First-principles data

Nb3Te4 in #176 by GGA-PBE => density of states within about 0.4 eV of the Fermi energy 0.448 states/eV per atom
YZnGaO4 in #160 by GGA-PBE => ΔE_f -2.33 eV per atom
PbTiO2S in #123 by GGA-PBE => ΔE_f -1.73 eV per atom
PtPdNi2Si4 in #6 by PW91 => density of states within about 0.2 eV of the Fermi energy 0.274 states/eV per atom
CaCd2Sb2 in #164 by GGA-PBEsol => mass density 6.047 g/cc, average nearest-neighbor distance ⟨d_NN⟩ 2.931 Å, a 4.638 Å, c lattice constant 7.496 Å, avg. NN distance at the Cd site (4 neighbors) 2.887 Å; vs expt.: a = 4.649, c = 7.597 Å (diffraction)
cubic perovskite RbGeI3 by r2SCAN meta-GGA => mass density 4.377 g/cc, average nearest-neighbor distance ⟨d_NN⟩ 3.189 Å, a 5.891 Å, avg. NN distance at the Rb site (12 neighbors) 4.166 Å; vs expt.: a = 5.994 Å (diffraction)
C15 NaPt2 by GGA-PBE => ΔE_f -0.36 eV per atom
NbMo7N8 in #156, -2% [0001] uniaxial strain by SevenNet-l3i5 (machine-learned potential) => energy difference ΔE with respect to the unstrained lattice 5.270 meV atom⁻¹, σ_uniaxial (tensile > 0) -7.799 GPa